tetragonal Sr₅Ge₃ (I4/mcm); r2SCAN; spin polarisation of the current, negative for the minority spin 0.00 %; lowest plasma frequency of any direction 0.61 eV; highest plasma frequency of any direction 1.36 eV; resistivity times mean free path 97.2 10⁻¹⁶ Ω m²; resistivity times mean free path, along the best axis 69.2 10⁻¹⁶ Ω m²; resistivity times mean free path, along the worst axis 506.5 10⁻¹⁶ Ω m²
tetragonal ZnTbPO (P4/nmm); HSE06 (remark: 4f levels left out); calculated band gap 1.98 eV
monoclinic InSb₃Te₆ (P2₁/m); r2SCAN+rVV10; net moment 0.00 μB per atom
tetragonal BeHgS₂ (I-42d); derived from AMSET without the carriers' screening of phonons (r2SCAN's bands fitted to HSE06's, with spin-orbit coupling), and from the phonons' Boltzmann equation (r2SCAN); peak figure of merit with holes at 600 K for the lattice scaled from 300 K 0.416
rhombohedral ordered ZnTe₀.₅Se₀.₅ (R3m), temperature: 300, grain: 20, mass of: Zn, mass: 24.3; Boltzmann equation in r2SCAN+rVV10, with Zn's mass set to 24.3; share of the lattice thermal conductivity that is tunnelling between modes at 300 K by the Boltzmann equation in r2SCAN, with one element's mass changed 0.41 %; share of the heat-carrying phonons' scattering that is by four-phonon collisions at 300 K by the Boltzmann equation in r2SCAN, with one element's mass changed 18.1 %; free path beyond which half of the heat is carried at 300 K by the Boltzmann equation in r2SCAN, with one element's mass changed 132.2 nm; lattice thermal conductivity along a at 300 K by the Boltzmann equation in r2SCAN, with one element's mass changed 19.42 W/(m K); lattice thermal conductivity along b at 300 K by the Boltzmann equation in r2SCAN, with one element's mass changed 19.42 W/(m K); lattice thermal conductivity along c at 300 K by the Boltzmann equation in r2SCAN, with one element's mass changed 16.71 W/(m K)
monoclinic BiAgBaSe₃ (P2₁/m); r2SCAN+rVV10; shear modulus 22 GPa; Young's modulus 56 GPa
orthorhombic Y₂Si₃ (Imm2); r2SCAN; volume 21.5 Å³ per atom
orthorhombic InAsSe (Pnma), (001) surface plane; r2SCAN+rVV10; surface energy 0.19 J/m²
Pr2Dy3Si4 (P21/c); r2SCAN; energy of formation -0.84 eV per atom
tetragonal Al₂MgGeN₄ (I-42m), temperature: 300; HSE06; lattice thermal conductivity along c at 300 K by the Boltzmann equation in HSE06 90.48 W/(m K)
orthorhombic MgScO₄B (Pnma), temperature: 300; Boltzmann equation in r2SCAN; mean lattice thermal conductivity in r2SCAN at 300 K 6.36 W/(m K); lattice thermal conductivity in its worst direction at 300 K by the Boltzmann equation in r2SCAN 4.71 W/(m K); ratio of the best direction's lattice thermal conductivity to the worst's at 300 K by the Boltzmann equation in r2SCAN 1.77; mean width of the phonons, as a share of their frequency, at 300 K by the Boltzmann equation in r2SCAN 2.21 %; share of the lattice thermal conductivity that is tunnelling between modes at 300 K by the Boltzmann equation in r2SCAN 10.09 %
orthorhombic PdYSi (Pmmn); r2SCAN; density 6.60 g/cm³; energy above competing phases -43 meV/atom; cohesive energy 5.35 eV/atom; states at Fermi level 0.29 per eV per atom
rhombohedral Sc₄GeTe₃ (R3m); r2SCAN+rVV10; calculated band gap 0.00 eV
monoclinic Sn₂AgNa₃O₆ (C2/m); r2SCANh; static permittivity 12.1
rhombohedral LiSbTeO₆ (R3), temperature: 600, bands: hse06, carriers: electrons, doping: 19; strained cells' levels (r2SCAN, without spin-orbit coupling); electrons' deformation potential 6.9 eV
tetragonal AlPd₅I₂ (I4/mmm); PBEsol; resistivity at 300 K of a square wire 8 nm wide 63.1 μΩ cm
monoclinic nickel tungstate; r2SCAN+U; density 7.91 g/cm³; energy above competing phases -62 meV/atom
SnMo2O8 (P2/c); HSE06; volume 12.3 Å³ per atom
monoclinic FeSiB (C2/m); r2SCAN; width of the hyperbolic range of photon energy 0.00 eV; chroma C* 2; lightness L* 76; redness a* 0.00; yellowness b* 1; least plasma energy over polarisations 0.78 eV
sulvanite Cu3NbTe4 (P-43m); Meep, on r2SCAN with the gap of HSE06; efficiency of a flat lens's zone at 532 nm 19.4 %
Cu3AsO4 (I-42m); r2SCAN; net moment 0.00 μB per atom
trigonal Nb₇Ba₈O₂₄ (P3m1); G₀W₀@r2SCAN; narrowing of the bands at the Fermi level by G0W0 from r2SCAN -10 %; occupied bandwidth by G0W0 from r2SCAN 1.20 eV; quasiparticle weight Z at the Fermi level by G0W0 from r2SCAN 0.586
monoclinic TeSe₂ (C2); rev-vdW-DF2; net moment 0.00 μB per atom
rhombohedral Ni₈Sc₃Ca (R3m); r2SCAN; ratio of the second-greatest to the greatest of the three principal plasma energies 0.97; share of sunlight that a flat surface absorbs 36 %; transmittance of daylight through a film 10 nm thick 23 %; plasmonic quality −ε1/ε2 at 633 nm 0.42; reflectance at 633 nm 64 %; contrast of the reflectance between polarisations at 633 nm 1 points
V25O32 (P1); r2SCAN+U, quasi-harmonic to first order; mean linear thermal expansion at 300 K by r2SCAN+U 6.4 10⁻⁶/K; mean linear thermal expansion from 300 to 1000 K by r2SCAN+U 8.0 10⁻⁶/K; mean Grüneisen parameter at 300 K by r2SCAN+U 1.089; thermal pressure coefficient at 300 K by r2SCAN+U 3.30 MPa/K
FeO (C2/c); Boltzmann equation in the hybrid HSE06 (remark: without scattering by spins); ratio of the best direction's lattice thermal conductivity to the worst's at 300 K by the Boltzmann equation in HSE06 1.54; lattice thermal conductivity in its worst direction at 300 K by the Boltzmann equation in HSE06 6.09 W/(m K); mean lattice thermal conductivity in HSE06 at 300 K 8.2 W/(m K) [experiment: FeO (Fm-3m): thermal conductivity 2.3 W/(m K) (polycrystal, 298 K, laser flash)]
La2MgGeO6 (P21/c); PBEsol; shear modulus 85 GPa; Young's modulus 215 GPa
triclinic Al₁₃Fe₂ (P-1); r2SCAN; bulk modulus 100 GPa
rhombohedral Rh₂La₄Br₃ (R-3m); r2SCAN+D4; volume 30.5 Å³ per atom
FeCoB2 (P21/m); r2SCAN+DMFT at 600 K with a fixed double counting (remark: with mostly assumed scattering); paramagnet's electronic thermal conductivity at 600 K by DMFT 10.5 W/(m K)
HgZnSe2 (R3m); r2SCAN+rVV10; density 6.89 g/cm³; energy above competing phases 43 meV/atom; cohesive energy 2.46 eV/atom
Ca4Pd5P5 (Cmcm); r2SCAN+rVV10; volume 18.4 Å³ per atom